First-principles data

Al₂Co₃Ga₂ (R3̄m) was studied in HISS, where its calculated energy gap equals 0.00 eV. Within TASK, Mn_Ta (site 2 of 2) in O₁₁SrTa₄ (P6₃22) (1 of 8 replaced) is found to have a net magnetic moment of the simulation cell (spin only) of 2.015 μ_B and a max. atomic spin moment m_s of 2.521 μ_B. Sb_Hg in cinnabar (mercuric sulfide) (1 of 12 replaced) was studied in r2SCAN+D3(BJ), where its a equals 4.041 Å, its cell parameter along the c axis equals 9.742 Å, its average bond length at the dopant site (2 nearest neighbors) equals 2.572 Å and its relative variation of the volume per atom equals -3.258 %. Within r2SCAN+D4, a neutral Ga vacancy (site 1 of 2) in Ga2AlN3 (Cc) (36-atom cell) is found to have a net magnetic moment of the simulation cell (spin only) of 3 μ_B and a max. atomic spin moment m_s of 0.569 μ_B. Asᵢ× in As₂Ga₃InP₂ (R3m) (48 atoms per supercell, pure elements as reference) was studied in HSE (remark: doubtful: it includes the strain energy of another functional's geometry), where its E_f equals 3.51 eV. BeMgTe₃Zn (112̄0) (P3m1) (6.4 Å thick film) was studied in r2SCAN+D3(BJ) (remark: doubtful: it includes the strain energy of another functional's geometry), where its surface energy γ equals 0.45 J m-2. Within PET-OMAD-S (machine-learned potential), Al₄As₃InSb₂ (Imm2) is found to have a formation enthalpy of -0.24 eV/atom. N substituting for O (6-fold site) in Na2MgIrO4 (P2/m) (1 in 16) was studied in r²SCAN, where its a equals 5.248 Å, its b lattice parameter equals 3.138 Å, its cell parameter along the c axis equals 5.554 Å, its average bond length at the dopant site (6 nearest neighbors) equals 2.255 Å and its relative variation of the volume per atom equals 0.740 %. Within r²SCAN, ordered HfS₀.₅Se₁.₅ (P2/m) is found to have a calculated energy gap of 0.80 eV. In the lab, HfS0.5Se1.5 (alloy, P-3m1) shows a band gap of 1.35 eV (300 K, optical absorption edge). N₃PSc₄ (Pm3̄m) was studied in GGA-PBEsol (remark: doubtful: the cell and its end members may not have kept one structure), where its E_mix (ref. ScN and ScP, both Fm3̄m) equals 352.4 meV/atom. Ta_Nb in InNb₂ (I4/mmm) (1 of 18 replaced) was studied in TM, where its N(E) within ~0.4 eV of E_F equals 0.868 states/eV per atom. Within HSE, W substituting for Hf in HfNi2Si2 (I4/mmm) (1 in 9) is found to have a N(E) within ~0.4 eV of E_F of 0.336 states/eV per atom. Within r²SCAN, HfMoNb₂ (110) (P4/mmm) (9.1 Å thick film) is found to have a mean nearest-neighbour distance of 2.718 Å, a separation of the film's two opposite outermost atomic planes of 6.745 Å and a shortest interatomic distance d_min of 2.628 Å. rubidium permanganate (Pnma) was studied in DSH, where its calculated largest gap near E_F equals 6.147 eV and its calculated energy gap between occupied and unoccupied states equals 6.147 eV. Within GGA-PBEsol, Ru_Ir in IrPt₂ (P3̄m1) (1 of 9 replaced) is found to have a N(E) within ~0.4 eV of E_F of 1.361 states/eV per atom. SeSnTe (100) (C2/m) (5.8 Å thick film) was studied in HSE (remark: doubtful: it includes the strain energy of another functional's geometry), where its surface energy γ equals -0.07 J m-2.